Simulation summary

- AlSb (F-43m): r2SCAN average volume per atom 29.5 Å³ per atom; vs experiment: volume = 28.86 Å³/atom (diffraction)
- Tl₂Sb₂O(PO₄)₂ (P2₁/c), temperature: 300: Boltzmann equation in r2SCAN average phonon linewidth-to-frequency ratio at room temperature from the Boltzmann transport equation with r2SCAN 10.40 %
- Ti₂GaB (P6₃/mmc): PBEsol magnetic moment 0.00 μB/atom
- Sn₂GeTe₃ (P3m1), temperature: 300: r2SCAN κph ∥ c (300 K, BTE, r2SCAN) 0.80 W/m-K
- RbAg₂Au₃ (P6/mmm), (213̄1) slab: r2SCAN E_surf 0.65 J m-2
- SiS₂ (silicon disulfide) (Pna2₁): r2SCAN+rVV10 average volume per atom 21.5 Å³ per atom; vs experiment: SiS2 (I-42d): volume = 21.34 Å³/atom (diffraction)
- Ti2Ru4BeSi (I41/amd): r2SCAN magnetic moment 0.00 μB/atom
- K₃VO₄ (potassium orthovanadate) (P2₁3): r2SCAN+rVV10 magnetic moment 0.00 μB/atom
- NaSbTe₂ (Fd3̄m): a fit to the RPA's screening (on r2SCAN's bands) screening parameter 1.12 Å⁻¹
- Cu₃TiO₄ (C2/m): r2SCAN+U bulk modulus 109 GPa
- Sc₄Hf₂Tc₃Al₃ (P3̄m1): Meep, on r2SCAN extinction ratio of the wire grid at 365 nm 37.3 dB, TM transmittance of the wire-grid polarizer at 365 nm 65 %
- Ba8Au4AsP3 (Pm-3m): r2SCAN+rVV10 density 7.06 g cm⁻³, ΔE vs. competing phases 27 meV atom⁻¹, atomisation energy per atom 3.99 eV/atom
- MgNb₆O₁₆ (Cm), temperature: 300: r2SCAN κph ∥ c (300 K, BTE, r2SCAN) 4.16 W/m-K
- SnTe₃O₈ (Ia3̄), gap: G0W0: the Bethe-Salpeter equation (on r2SCAN's bands) lowest singlet exciton binding energy from the Bethe–Salpeter equation 0.556 eV, energy separation from S1 to the first bright excitonic state 42 meV, energy spacing from the lowest singlet exciton (S1) to the first nondark one 42 meV, total oscillator strength density of the lowest-lying bright exciton 3.60 per nm³, f_osc (first bright exciton, optimal polarization) 3.6 per nm³
- Cu₃VO₄ (copper(I) vanadate) (I4̄2m): r2SCAN+U density 5.52 g cm⁻³, ΔE vs. competing phases 63 meV atom⁻¹
- TlDySe₂ (R3̄m): HSE06 (remark: 4f levels left out) calculated bandgap 1.70 eV